| compound | space group | system | theory | remark | result | experiment |
|---|---|---|---|---|---|---|
| ordered Ge0.2Si0.8C | No. 119 | - | DFT-r2SCAN | - | elastic stiffness coefficient c13 130.0 GPa; elastic stiffness coefficient c33 394.5 GPa; elastic stiffness coefficient c44 246.4 GPa; ν_VRH 0.159; estimated Vickers hardness (empirical correlation) 29.27 GPa; longitudinal wave speed cL in a polycrystal 11.17 km s⁻¹ | - |
| TiTaWMo | Pm | - | DFT (LDA) | - | theoretical bandgap 0.00 eV | - |
| Al2Ga4NSb5 | No. 156 | - | vdW-DF-cx | - | ΔEf 0.00 eV/atom | - |
| Cd2ZnSTe2 | No. 21 | - | DFT-HSE06 | - | ΔEf -0.52 eV/atom | - |
| Rh2RuLaB | No. 123 | at the lattice parameters of ScRuRh2B | DFT-r2SCAN | - | mean density of states in a window of roughly ±0.2 eV centred on EF 0.585 states/eV per atom; Drude plasma energy ħω_p averaged over directions 5.145 eV; intraband plasma energy for polarisation parallel to the basal plane 4.885 eV; ħω_p,c 5.629 eV; product of resistivity and electron mean free path, averaged over directions 10.11 10⁻¹⁶ Ω m²; basal-plane ρλ 11.31 10⁻¹⁶ Ω m² | - |
| TiVW6 | P4/mmm | - | DFT-PBEsol | - | elastic stiffness coefficient c44 98.84 GPa; ν_VRH 0.325; longitudinal wave speed cL in a polycrystal 5.117 km s⁻¹; S-wave velocity of the polycrystalline material 2.608 km s⁻¹; elastic Debye temperature θD 350.9 K | - |
| ordered FeSn0.5Ge0.5 | No. 123 | - | PET-OMat-S (machine-learned potential) | without LO-TO splitting | top zone-centre optical mode 276 1/cm | - |
| Sn2Pb2SSe2Te | Pmm2 | - | optB86b-vdW | - | V/N 29.3 Å³ per atom | - |
| Mo5W2Nb | No. 139 | - | DFT-PBEsol | - | ρ(300 K) 4.5 μΩ cm | - |
| Cs4H3F | No. 139 | - | SevenNet-0 (machine-learned potential) | - | lowest zone-centre optic mode frequency (negative when imaginary) -47.20 1/cm | - |
| Au2SiSe3 | No. 9 | - | r2SCAN+SOC | - | electron band mass 0.56 mₑ | - |
| Nb2MgO6 | No. 12 | - | DFT-PBEsol | without LO-TO splitting | top zone-centre optical mode 854 1/cm | Nb2MgO6 (Pbcn): highest zone-centre phonon 906.8 cm⁻¹ (powder, doped, Raman) |
| AlZnSc2 | No. 123 | (110) plane strained biaxially by +1% | DFT-HSE06 | without LO-TO splitting | top zone-centre optical mode 271 1/cm | - |
| HfBiCuS4 | No. 74 | - | DFT-HSE06 | - | ΔEf -0.94 eV/atom | - |
| PtCo3Sc2 | No. 166 | - | SevenNet-l3i5 (machine-learned potential) | - | elastic stiffness coefficient c44 40.88 GPa; ν_VRH 0.364; longitudinal wave speed cL in a polycrystal 4.958 km s⁻¹; S-wave velocity of the polycrystalline material 2.296 km s⁻¹; elastic Debye temperature θD 313.8 K | - |
| Sn2GaAuBa | No. 107 | - | PET-OMat-S (machine-learned potential) | - | lowest zone-centre optic mode frequency (negative when imaginary) 46.57 1/cm | - |
| In5AlAs3Bi3 | No. 156 | at the lattice parameters of In5AlAs3Sb3 | DFT-PBEsol | - | lowest zone-centre optic mode frequency (negative when imaginary) 15.55 1/cm | - |
| Hf2CCd | No. 160 | - | MACE-MPA-0 (machine-learned potential) | - | lowest zone-centre optic mode frequency (negative when imaginary) 63.44 1/cm | - |
| AlNiGe | No. 216 | - | rev-vdW-DF2 | without LO-TO splitting | top zone-centre optical mode 267 1/cm | - |
| ordered In0.25Ga0.75N | No. 25 | - | TASK | - | theoretical bandgap 1.84 eV | In0.25Ga0.75N (alloy, wurtzite, P63mc): band gap 2.71 eV (film, spectroscopic ellipsometry) |
| Al2PtNb | No. 123 | - | HISS | - | mean density of states in a window of roughly ±0.2 eV centred on EF 0.347 states/eV per atom; average vF 5.553 10⁵ m/s | - |
| HfRbCsBr6 | No. 82 | - | TM | doubtful | directionally averaged hole effective mass (harmonic mean) 1.170 mₑ; formation energy referenced to the I4/m phases of Rb2HfBr6 and Cs2HfBr6 1.319 meV per atom | - |
| SnTiNb2S8 | No. 2 | - | DFT-r2SCAN | doubtful: it includes the strain energy of another functional's geometry | ΔEf -1.01 eV/atom | - |
| Sn2PtBa | No. 166 | - | r2SCAN+SOC | - | V/N 28.4 Å³ per atom | - |
| Cu3S | No. 63 | - | DFT-HSE06 | doubtful: it relaxed to a cell whose proportions differ from the given one's by over 8% | V/N 13.9 Å³ per atom | - |
| Hf2N2S | No. 71 | -3.6% [010] uniaxial strain, lateral dimensions fixed | DFT-PBEsol | - | theoretical bandgap 1.94 eV | - |
| CoSi | No. 12 | - | DFT (LDA) | - | mean density of states in a window of roughly ±0.2 eV centred on EF 0.734 states/eV per atom; average vF 3.524 10⁵ m/s | - |
| CdZnSrF6 | No. 149 | +2% (0001) biaxial strain, out-of-plane dimension fixed | DFT-r2SCAN | without LO-TO splitting | top zone-centre optical mode 407 1/cm | - |
| V3CN2 | No. 38 | - | DFT-r2SCAN | - | ΔEf -0.85 eV/atom | - |
| Na3TeF | No. 221 | -2.4% (001) biaxial strain, out-of-plane dimension fixed | DFT-HSE06 | without LO-TO splitting | top zone-centre optical mode 279 1/cm | - |
| Mg2TiAl | F222 | - | DFT-r2SCAN | doubtful | maximum spin magnetic moment on a single atom 1.804 Bohr magnetons | - |
| Al2Zn3S5Se | No. 146 | (0001) plane strained biaxially by -1.5% | DFT-r2SCAN | - | lowest zone-centre optic mode frequency (negative when imaginary) 78.54 1/cm; ⟨ε∞⟩ 5.128; directionally averaged long-wavelength refractive index 2.264; linear birefringence (e-ray index minus o-ray index) 0.029 | - |